DFT results

r2SCAN+U predicts that orthorhombic MoB2O6 (space group No. 31) has a V/N of 13.2 Å^3/atom.

HSE06 predicts that triclinic Ga2Al5IrO12 (space group No. 2) (carriers: electrons) has a minimum vertical separation between the two lowest conduction bands near the CBM (HSE06, up to 5 eV) of 0.83 eV.

r2SCAN predicts that hexagonal CaAu3Cd2 (space group No. 194) has a theoretical density of 11.28 g/cm³, an energy above the convex hull of competing phases of 18 meV per atom, an E_coh per atom of 2.90 eV per atom and a total DOS at the Fermi energy of 0.30 per eV per atom.

HSE06 predicts that trigonal ordered Zn3Ga5.5Al1.5Ge3N13 (space group No. 143) has a theoretical band gap of 2.87 eV.

r2SCAN gives the (011) surface plane of orthorhombic Cs8(N3)7(OH) (space group No. 25) a surface formation energy of 0.16 J/m^2.

r2SCAN predicts that a Mo2GaC MAX phase(10-11) slab has a surface formation energy of 1.95 J/m^2.

r2SCAN gives rhombohedral Li3InV2O8 (space group No. 146) a V/N of 12.9 Å^3/atom.

r2SCAN+rVV10 gives rhombohedral CuGeSbTe (space group No. 160) a V/N of 26.8 Å^3/atom.

r2SCAN gives tetragonal TaNb2Pb (space group No. 129) a ΔHf of 0.10 eV per atom.

r2SCAN gives orthorhombic CoScCrO4 (space group No. 74) a V/N of 11.0 Å^3/atom.

r2SCAN+rVV10 gives the (001) surface plane of tetragonal vanadium pentoxide (V2O5) (space group No. 85) an EA (semi-local DFT) of 7.01 eV and a semilocal IP of 8.59 eV. In experiments on V2O5 (Pmmn), the electron affinity is 6.46 eV.

HSE06+D3 predicts that orthorhombic Ge4Se9 (space group No. 29) has a V/N of 27.4 Å^3/atom. In experiments on it, the volume is 28.94 Å³/atom (291 K, diffraction).

HSE06+D3 gives cubic cesium potassium antimonide a V/N of 36.7 Å^3/atom.

r2SCAN predicts that a tetragonal YMg3(AsO4)(SO4)3(210) slab (space group No. 115) has a surface formation energy of 0.60 J/m^2.

r2SCAN gives triclinic HP2O3 (space group No. 1) a magnetic moment per atom of 0.00 Bohr magnetons per atom.

HSE06 predicts that trigonal SrGe4O9 (space group No. 150) has a magnetic moment per atom of 0.00 Bohr magnetons per atom.

r2SCAN+rVV10 gives rhombohedral Tl11Nb8Se16 (space group No. 160) a magnetic moment per atom of 0.00 Bohr magnetons per atom.

r2SCAN+rVV10, without spin-orbit coupling, over all directions predicts that GeSiSe4 (space group I-4) has a me* of 0.63 mₑ.

HSE06 predicts that orthorhombic Sr2Si5N8 (space group No. 31) has a theoretical direct band gap of 4.50 eV. As measured, it has an optical gap of 4.68 eV (at an unstated temperature, by diffuse reflection, on a powder).

HSE06 predicts that orthorhombic lutetium tungstate (Lu2W3O12) (space group No. 60) has a magnetic moment per atom of 0.00 Bohr magnetons per atom.

r2SCAN predicts that tetragonal Y11Ge10 (space group No. 139) has a bulk modulus of 78 GPa.

r2SCAN predicts that orthorhombic barium indate has a V/N of 17.0 Å^3/atom. Measurements on Ba2In2O5 (Ima2) find a volume of 16.97 Å³/atom (diffraction).

r2SCAN predicts that Hf3Al3C5 (space group P63/mmc) has a V/N of 11.9 Å^3/atom.

r2SCAN gives monoclinic UReB4 (space group No. 10) a shear modulus G of 200 GPa and a Young's modulus of elasticity of 473 GPa.

r2SCAN predicts that a tetragonal Ca9Ru2O9(110) slab (space group No. 139) has a surface formation energy of 0.80 J/m^2.

r2SCAN gives MnPdHg (space group P21/m) a ΔHf of -0.21 eV per atom.

r2SCAN, against HSE06's band edges predicts that a hydrogen interstitial in rhombohedral ordered MgSe1.5S0.5 (space group No. 148) has a donor ionization energy of 1.61 eV, an acceptor energy level EA measured from the top of the valence band of 1.15 eV, a deepest defect level measured from the nearest band edge of 1.15 eV and a ΔE_form(H_i, q = +1, EF = E_VBM) for a H2 gas reservoir of 0.30 eV.

r2SCAN predicts that HoCoSi (space group Pnma) has a theoretical density of 8.53 g/cm³, an energy above the convex hull of competing phases of 33 meV per atom and a total DOS at the Fermi energy of 0.66 per eV per atom.

r2SCAN predicts that hexagonal PrPt5 (space group No. 191) has a ΔHf of -0.78 eV per atom.

PBEsol predicts that cubic Sr3GeO5 (space group No. 205) has a ΔHf of -2.61 eV per atom.

r2SCAN+U gives the (110) surface of NiAl4GeO9 (space group P-1) a surface formation energy of 1.71 J/m^2.

HSE06 predicts that monoclinic LiBiMg7Sn3O16 (space group No. 3) has a theoretical direct band gap of 3.43 eV.